Simulation summary

Zr2Si3C2Ge3 (space group R3m) / r2SCAN / density 4.658 g/cm³ / mean distance to the nearest neighbour 2.182 Å / lattice constant a 3.466 Å / lattice constant c 52.28 Å / mean distance from the Zr site to its first shell of neighbours 2.571 Å
ScB2 (space group Cmcm) / PBEsol / density 3.220 g/cm³ / mean distance to the nearest neighbour 1.861 Å / lattice constant a 4.887 Å / lattice constant b 4.796 Å / lattice constant c 5.860 Å / mean distance from the B site to its first shell of neighbours 1.599 Å [observed: ScB2 (hexagonal, P6/mmm): density = 3.67 g/cm³]
Co3Pt2Ni (space group P3m1) / r2SCAN / density 13.70 g/cm³ / mean distance to the nearest neighbour 2.538 Å / lattice constant a 2.646 Å / lattice constant c 12.51 Å / mean distance from the Co site to its 12 nearest neighbours 2.595 Å
Pb4ZnSe5 (space group R-3m) / HSE06 / density 7.920 g/cm³ / mean distance to the nearest neighbour 2.974 Å / lattice constant a 4.232 Å / lattice constant c 52.27 Å / mean distance from the Zn site to its 6 nearest neighbours 2.793 Å
SnSTe (space group Pm), Pm order with 63% unlike pairs / r2SCAN+rVV10 / density 5.457 g/cm³ / mean distance to the nearest neighbour 2.697 Å / lattice constant a 6.693 Å / lattice constant b 3.899 Å / lattice constant c 13.16 Å / β of the conventional cell 99.27 °
In2ZrC (space group P63/mmc) / r2SCAN / density 7.345 g/cm³ / mean distance to the nearest neighbour 2.575 Å / lattice constant a 3.303 Å / lattice constant c 15.93 Å / mean distance from the Zr site to its 12 nearest neighbours 3.260 Å
HfTiTa2Si4 (space group Pmmm) / r2SCAN / density 9.230 g/cm³ / mean distance to the nearest neighbour 2.595 Å / lattice constant a 3.626 Å / lattice constant b 4.618 Å / lattice constant c 7.526 Å / mean distance from the Ta site to its 12 nearest neighbours 2.843 Å
Sc2TiC2 (space group C2/m) / r2SCAN / density 3.685 g/cm³ / mean distance to the nearest neighbour 2.136 Å / lattice constant a 10.35 Å / lattice constant b 4.669 Å / lattice constant c 6.479 Å / β of the conventional cell 111.3 °
Ag2HgGeS2Te2 (space group Aem2) / r2SCAN / density 6.090 g/cm³ / mean distance to the nearest neighbour 2.477 Å / lattice constant a 8.637 Å / lattice constant b 8.802 Å / lattice constant c 11.60 Å
WNb2Cr2N5 (space group Imm2) / PBEsol / density 9.391 g/cm³ / mean distance to the nearest neighbour 2.087 Å / lattice constant a 2.991 Å / lattice constant b 4.200 Å / lattice constant c 15.30 Å / mean distance from the W site to its 6 nearest neighbours 2.157 Å
Y3AsO6 (space group R-3) / r2SCAN / density 5.070 g/cm³ / mean distance to the nearest neighbour 2.185 Å / lattice constant a 9.499 Å / lattice constant c 11.01 Å / mean distance from the As site to its 6 nearest neighbours 2.166 Å
RbMnSb (space group P4/nmm) / rev-vdW-DF2 / density 4.817 g/cm³ / mean distance to the nearest neighbour 3.027 Å / lattice constant a 4.609 Å / lattice constant c 8.511 Å / mean distance from the Sb site to its 4 nearest neighbours 2.749 Å [observed: a = 4.733, c = 8.464 Å (diffraction)]
ZrAgAl (space group P-62m) / PBEsol / density 6.833 g/cm³ / mean distance to the nearest neighbour 2.693 Å / lattice constant a 6.762 Å / lattice constant c 4.162 Å / mean distance from the Ag site to its 9 nearest neighbours 2.777 Å
V5Te2 (space group I4/mmm) / r2SCAN+D3(BJ) / density 7.072 g/cm³ / mean distance to the nearest neighbour 2.651 Å / lattice constant a 3.189 Å / lattice constant c 23.55 Å / mean distance from the Te site to its 5 nearest neighbours 2.761 Å
HfCuGa2 (space group Cmcm) / r2SCAN / density 10.12 g/cm³ / mean distance to the nearest neighbour 2.583 Å / lattice constant a 3.977 Å / lattice constant b 9.898 Å / lattice constant c 6.358 Å / mean distance from the Cu site to its 9 nearest neighbours 2.632 Å
RuCo4NiPt2 (space group R-3m) / r2SCAN / density 12.64 g/cm³ / mean distance to the nearest neighbour 2.515 Å / lattice constant a 4.185 Å / lattice constant c 20.42 Å / mean distance from the Pt site to its 14 nearest neighbours 2.729 Å